Calculated properties

At the DFT-HSE06 level, TiSnO3 (I4/m) shows a computed VBM–CBM gap of 2.3 eV. Experimentally, TiSnO3 (R-3) has a band gap of 1.82 eV (powder, diffuse reflectance).

At the DD-RSH-CAM with spin-orbit coupling level, Cs2TeSeS (Cc, monoclinic) shows a computed excess of the smallest direct bandgap over the fundamental bandgap at the DD-RSH-CAM level of 0.02 eV.

At the r2SCAN+rVV10 level, a (001)-oriented Ag2CuSbTe4 surface (I-42m, tetragonal) (remark: perhaps lowered by a distortion) shows a specific surface energy of 0.3 J/m^2.

According to DFT-PBEsol, TiAl3-type TaNi3 has a net magnetic moment μ of 0.0 μB per atom.

According to DFT-r2SCAN, OsGaAl (Fdd2, orthorhombic) has a ΔH_f of -0.4 eV per atom.

According to DFT-r2SCAN, SrPbSn2 (R-3m) has a mean atomic volume of 30 Å³/atom.

According to an optimally tuned hybrid (PBE-based), Zn4B6O13 (I-43m, cubic) has a tuned SR EXX fraction of 34.2 % and a spread of the WF selected for tuning of 0.79 Å².

According to strained cells' levels (r2SCAN, without spin-orbit coupling), PaCoGe (F-43m, cubic) (temperature: 900, bands: hse06, carriers: holes, doping: 19) has a hole deformation potential of 0.7 eV.